Formula  Space group  System  Theory  Remark  Result  experiment
KNaYScTe4  P2/m  -  r²SCAN  -  volume 32.7 Å³/atom  -
W-Pt-Co compound WPt2Co  Cmmm, no. 65  -  HSE06  -  density of states within about 0.4 eV of the Fermi level 0.314 states/eV per atom; spin polarisation near the Fermi level -4.20 %; largest spin moment on one atom 2.435 μB  -
La-Cu-Al-Ga compound LaCuAl2Ga  I4mm, no. 107  ε_biax = +3% in the (001) plane  PBEsol  without LO-TO splitting  highest zone-center phonon frequency 292 cm-1  -
orthorhombic black P  -  -  r2SCAN+D3(BJ)  -  volume 19.4 Å³/atom  volume 19.03 Å³/atom (293 K, diffraction)
Ag2ZnSnS4  I-42m  +1% biaxial strain in the (110) plane  HSE06  -  lowest optical phonon at the zone centre (negative if imaginary) 49.56 cm⁻¹  -
Zr3Te  Pm-3m  on the lattice of Ti3Te  optB88-vdW  -  theoretical band gap 0.00 eV  -
aluminum gallium indium nitride (Al3GaInN5)  Imm2, no. 44  cell parameters taken from Sc3GaInN5  HSEsol+SOC  -  theoretical smallest direct gap 2.254 eV  -
YLaSb2B2N2  P4mm, no. 99  -  PBEsol  -  lowest optical phonon at the zone centre (negative if imaginary) -163.3 cm⁻¹  -